| crystal | space group | system | method | remark | result | observed |
|---|---|---|---|---|---|---|
| Hf<sub>2</sub>S | P6<sub>3</sub>/mmc, No. 194 | Mn replacing Hf, 1 in 16 | r2SCAN | - | lattice constant a 3.369 Å; lattice constant c 11.75 Å; mean distance from the doped site to its 3 nearest neighbours 2.698 Å; change in volume per atom -0.652 % | - |
| Ga<sub>3</sub>Al<sub>3</sub>P<sub>5</sub>Sb | P3m1, No. 156 | Si replacing Al (site 1 of 3), 1 in 9 | r2SCAN | - | lattice constant a 3.931 Å; lattice constant c 19.38 Å; mean distance from the doped site to its 4 nearest neighbours 2.412 Å; change in volume per atom -0.492 % | - |
| Rb3Cd2Cl7 | I4/mmm | - | HSE06 | - | lattice constant a 5.260 Å; lattice constant c 26.61 Å; density 3.290 g/cm³; mean distance to the nearest neighbour 2.805 Å; shortest distance between two atoms 2.564 Å | - |
| Sr2FeAsO6 | I4/m | Co substituting for Fe, 1 in 4 | PBEsol | not the ground state | lattice constant a 5.409 Å; lattice constant c 7.722 Å; mean distance from the doped site to its 6 nearest neighbours 2.003 Å; change in volume per atom -0.416 % | - |
| Ag5In2Sn2 | P-1 | - | PBEsol | - | lattice constant a 3.097 Å; lattice constant b 5.407 Å; lattice constant c 11.50 Å; density 9.240 g/cm³; mean distance to the nearest neighbour 2.856 Å; shortest distance between two atoms 2.842 Å | - |
| In<sub>7</sub>As<sub>4</sub>Sb<sub>3</sub> | R3, No. 146 | Hg replacing In (site 2 of 3), 14.3% Hg | r2SCAN | - | lattice constant a 11.76 Å; lattice constant c 10.87 Å; mean distance from the doped site to its 4 nearest neighbours 2.718 Å; change in volume per atom -0.552 % | - |
| Sb<sub>4</sub>O<sub>5</sub>Cl<sub>2</sub> | P2<sub>1</sub>/c, No. 14 | - | r2SCAN | - | lattice constant a 6.349 Å; lattice constant b 5.164 Å; lattice constant c 13.54 Å | a = 6.244, b = 5.114, c = 13.55 Å (single crystal, 293 K, single-crystal X-ray diffraction, on the paper's own axes) |
| Na<sub>2</sub>TiTeO<sub>6</sub> | R-3, No. 148 | - | HSE06 | - | lattice constant a 5.359 Å; lattice constant c 13.18 Å; density 4.827 g/cm³; mean distance to the nearest neighbour 1.998 Å; shortest distance between two atoms 1.904 Å | - |
| ScZrRuIr | F-43m, No. 216 | W replacing Sc, 1 in 8 | r2SCAN | - | lattice constant a 6.464 Å; mean distance from the doped site to its 8 nearest neighbours 2.749 Å; change in volume per atom -0.673 % | - |
| TiW<sub>4</sub>CN<sub>4</sub> | Amm2, No. 38 | - | r2SCAN | - | lattice constant a 2.833 Å; lattice constant b 2.880 Å; lattice constant c 24.88 Å | - |
| rh-In<sub>2</sub>O<sub>3</sub> | - | Se replacing O, 1 in 24 | r2SCAN | - | lattice constant a 5.566 Å; lattice constant c 14.77 Å; mean distance from the doped site to its 4 nearest neighbours 2.493 Å; change in volume per atom 3.591 % | - |
| NbVC | P3m1, No. 156 | - | r2SCAN | - | lattice constant a 3.024 Å; lattice constant c 14.23 Å | - |
| Na<sub>3</sub>Tl<sub>2</sub>Br<sub>5</sub> | C2/m, No. 12 | - | HSE06 | - | lattice constant a 15.74 Å; lattice constant b 4.440 Å; lattice constant c 11.28 Å; density 4.539 g/cm³; mean distance to the nearest neighbour 2.995 Å; β of the conventional cell 125.5 ° | - |
| Ga2AlB2P5 | Cm | Sn substituting for Ga (site 2 of 2), 1 in 10 | r2SCAN | - | lattice constant a 12.05 Å; lattice constant b 3.584 Å; lattice constant c 8.819 Å; mean distance from the doped site to its 4 nearest neighbours 2.480 Å; change in volume per atom 0.917 % | - |
| VCl<sub>3</sub> | P-31m, No. 162 | - | HSE06+D3 | - | lattice constant a 6.055 Å; lattice constant c 5.967 Å; density 2.757 g/cm³; mean distance to the nearest neighbour 2.380 Å; mean spacing of the layers 5.967 Å | VCl3 (R-3): density = 2.82 g/cm³ (293 K, pyknometry) |
| Cs2SnCl4Br2 | I4/mmm | O substituting for Cl, 1 in 16 | HSE06 | - | lattice constant a 7.734 Å; lattice constant c 10.63 Å; mean distance from the doped site to its nearest neighbour 2.011 Å; change in volume per atom 0.009 % | - |